First-principles data

tantalum monophosphide [Fm-3m, cubic]; PET-OMAD-S (machine-learned potential); volume per atom: 16 Å^3/atom
In2NZr6 [P4/mmm, tetragonal]; r²SCAN; volume per atom: 20 Å^3/atom
C12H16Cl2CuN4O8 [P-1, triclinic]; HSE06+D3(BJ); volume per atom: 10 Å^3/atom [measured: volume 9.97 Å³/atom (293 K, diffraction)]
O11SrTa4 [P6_322, hexagonal], ε_[1-100] = +2%, uniaxial; MACE-MPA-0 (machine-learned potential); volume per atom: 14 Å^3/atom [measured: unstrained O11SrTa4 (P6322): volume 13.05 Å³/atom (295 K, diffraction)]
Al2CuAgO4 [P-6m2]; r²SCAN; volume per atom: 10 Å^3/atom
C8H8BrNO2 [P2_1, monoclinic], 1 GPa; MACE-MPA-0+D3(BJ) (machine-learned potential) (remark: doubtful: it relaxed to a cell whose proportions differ from the given one's by over 8%); volume per atom: 11 Å^3/atom [measured: C8H8BrNO2 (P21) at ambient pressure: volume 10.97 Å³/atom (296 K, diffraction)]
HfZr2NbS8 [I4/mmm]; r²SCAN; volume per atom: 20 Å^3/atom
Ir2Ta3Ti3 [R32, rhombohedral]; HSE; volume per atom: 16 Å^3/atom